Calculated properties

r2SCAN run on Sr3Ga2P4 (space group C2/c) finished: atomic volume = 25.0 Å³/atom
a fit to the RPA's screening (on r2SCAN's bands) run on In2Ti2O7 (space group Fd-3m) finished: range-separation parameter = 1.41 Å⁻¹
the study of a defect (r2SCAN+rVV10, against HSE06's band edges) run on GeAs2Se4 (space group R-3m), K on Ge's site finished: E_form (mid-gap Fermi level, growth conditions favoring the defect) = 0.58 eV, defect formation energy at mid-gap on the lowest-energy site under the most favorable growth conditions = 0.58 eV
r2SCAN+rVV10 run on CdZn3Ge4N8 (space group P1), (320) slab (remark: may be polar) finished: γ_surf = 2.09 J m-2
r2SCAN+U run on Mn(BF4)F (space group C2/c), neutral Mn vacancy finished: change in total supercell magnetisation on introducing a vacancy = 3 μ_B
band alignment (HSE06, as a correction to r2SCAN+rVV10) run on CsTbS2 (space group P6_3/mmc), (0001) slab (remark: 4f levels left out) finished: HSE06 limiting barrier height for carriers from GaAs = -2.90 eV, hybrid-functional (HSE06) hole barrier ΔE_v from GaAs for the most stable surface = -2.90 eV, ΔE_c relative to GaAs (HSE06, most stable surface) = 4.52 eV
r2SCAN+U run on Mn2V3O8 (space group Pca2_1), (100) slab, on: cation finished: adsorption energy of H2O at a cation site = -0.74 eV, adsorption energy of NH3 at a cation site = -0.97 eV, H2O adsorption energy minus NH3 adsorption energy on a metal/metalloid cation = 0.23 eV
HSE06 run on Cu2HgSnSe3S (space group Cm) finished: magnetization M = 0.00 μB per atom
r2SCAN run on MoRuP (space group Pnma), (210) slab finished: DFT-r2SCAN H2O adsorption energy = -0.91 eV, DFT-r2SCAN NH3 adsorption energy = -1.31 eV, E_ads(H2O) − E_ads(NH3) (r2SCAN) = 0.406 eV
r2SCAN+rVV10 run on AgHg2InS4 (space group I-42m), neutral Ag vacancy finished: change in total supercell magnetisation on introducing a vacancy = 0.00 μ_B
r2SCAN run on Gd2PdAl3 (space group P6_3/mmc) finished: modulus of rigidity (G) = 56 GPa, Young modulus = 140 GPa
r2SCAN+rVV10 run on Bi24RuSb7S48 (space group P1) finished: formation energy per atom = -0.37 eV atom⁻¹
r2SCAN run on Sr4PdCu3 (space group Pmm2) finished: calculated band gap E_g = 0.00 eV
r2SCAN+rVV10 run on SC16 GaAs (space group Pa-3) finished: formation energy per atom = -0.29 eV atom⁻¹ [expt.: GaAs (F-43m): formation enthalpy = -71 kJ/mol, or -0.368 eV/atom (298 K)]
r2SCAN+rVV10 run on Bi2SnTe4 (space group R-3m) finished: formation energy per atom = -0.28 eV atom⁻¹ [expt.: formation enthalpy = -170.5 kJ/mol (298 K, EMF)]
HSE06 run on Cu2ZnGeTe2Se2 (space group C2) finished: calculated band gap E_g = 0.73 eV
r2SCANh run on HgCdSeS (space group R3m) finished: atomic volume = 27.2 Å³/atom
r2SCAN run on ZrFeSi (space group Pnma), (101) slab (remark: on (101), with the saddle 0.33 eV below the gas) finished: dissociative adsorption barrier of gas-phase H2 (r2SCAN) = 0 eV
r2SCAN run on FeCo3Ge (space group Cmcm) finished: modulus of rigidity (G) = 97 GPa, Young modulus = 249 GPa
r2SCAN run on MnCo5Ga4 (space group C2/m) finished: formation energy per atom = -0.20 eV atom⁻¹
r2SCAN+rVV10 run on PrAuGa3 (space group I4mm) finished: bulk modulus = 96 GPa
r2SCAN run on Zr6Ga2C (space group P2_1/c), dilute Ru impurity finished: dilute heat of solution of Ru = -0.98 eV, dissolution energy of ruthenium at saturation = 0.46 eV, lattice volume change per dissolved ruthenium atom = -1.1 Å3
r2SCAN run on ZrRh2Si2 (space group I4/mmm), (116) slab finished: WF = 4.39 eV
r2SCAN+rVV10 run on silicon diselenide (space group Fdd2) finished: atomic volume = 27.5 Å³/atom [expt.: SiSe2 (Ibam): volume = 28.28 Å³/atom (diffraction)]